compound, space group, system, theory, remark, result, measured
Y6Zn4GaSn, "C2/m, No. 12", -, PET-OMAD-S (machine-learned potential), without LO-TO splitting, highest phonon wavenumber at q = 0 (without LO–TO splitting) 187 1/cm, -
Li5Pt, "P4/mmm, No. 123", -, DFT (r2SCAN), -, density of states within about 0.2 eV of the Fermi energy 0.323 states/eV per atom, -
Mg4Ga2AsPN8, "Pm, No. 6", -, DFT (PBEsol), -, calculated band gap E_g 2.23 eV, -
insizwaite (PtBi2), -, -, hybrid DFT (HSE06), -, calculated band gap E_g 0.00 eV, "band gap = 0 eV (a metal, no gap)"
IrPtGe4, "P4/mmm, No. 123", -, optB88-vdW, without LO-TO splitting, highest phonon wavenumber at q = 0 (without LO–TO splitting) 221 1/cm, -
NiPtAl2, "P4/mmm, No. 123", -1.6% uniaxial strain along [001], PBEsol+DMFT, -, largest persistent d-electron local moment in the paramagnet 0.071 μ_B; max. d-shell μ_inst 0.946 μ_B; quasi-particle mass in units of the bare band mass 1.127, -
Sr2NiSi3, Pmm2, -, PBEsol+DMFT, -, largest persistent d-electron local moment in the paramagnet 0.051 μ_B; max. d-shell μ_inst 0.920 μ_B; quasi-particle mass in units of the bare band mass 1.083, -
Zr2Ta2CoIrSi4, C222, -, BEEF-vdW, -, net magnetization 0.13 Bohr magnetons per atom, -